Q: What does r2SCAN give for orthorhombic KB2H7 (Imm2)?
A: The average volume per atom is 12 Å³/atom.

Task: estimate the r2SCAN result for rhombohedral KAl(CO3)2 (R-3m) (spin polarization neglected).
Answer: average volume per atom 11 Å³/atom

Q: What does an independent-particle absorption spectrum (r2SCAN+U, shifted to HSE06's gap) give for monoclinic LiCoFeO3 (C2/m) (gap: HSE06, wavelength: 589, thickness: 500)?
A: The Abbe value is 12.6.

Q: What does r2SCAN give for tetragonal ordered Ba0.5Sr0.5RhSn (P4/nmm)?
A: The heat of formation is -0.7 eV per atom.

Q: What does HSE06 give for monoclinic LuSbO4 (P2/c)?
A: The calculated energy band gap is 4.4 eV.

Task: estimate the r2SCAN result for tetragonal U2RuC2 (I4/mmm).
Answer: heat of formation -0.3 eV per atom

Task: estimate the r2SCAN+rVV10 result for RhSBr5 (P-1).
Answer: average volume per atom 29 Å³/atom

Task: estimate the HSE06 result for monoclinic Ba3Nb2O8 (C2/c).
Answer: calculated E_g^dir 6.21 eV, ρ_calc 5.30 g/cm3 and energy above the convex hull of competing phases 5 meV per atom

Task: estimate the r2SCAN+rVV10 result for tetragonal TmBi2O4I (P4/mmm) (remark: 4f moments left out).
Answer: net magnetization 0.0 Bohr magnetons per atom

Q: What does r2SCAN+U give for orthorhombic CeU2O7 (Imm2)?
A: The ρ_calc is 10.02 g/cm3 and the energy above the convex hull of competing phases is 213 meV per atom.

Experiment gives LiZnAs (F-43m) a band gap of 1.5 eV (direct).
Q: What does HSE06 give for Nowotny–Juza LiZnAs?
A: The calculated E_g^dir is 1.66 eV.

Measurements on Rb2CuVS4 (Fddd) find a volume of 26.55 Å³/atom (293 K, diffraction).
Task: estimate the PBE result for Rb2CuVS4 (Fddd).
Answer: average volume per atom 28 Å³/atom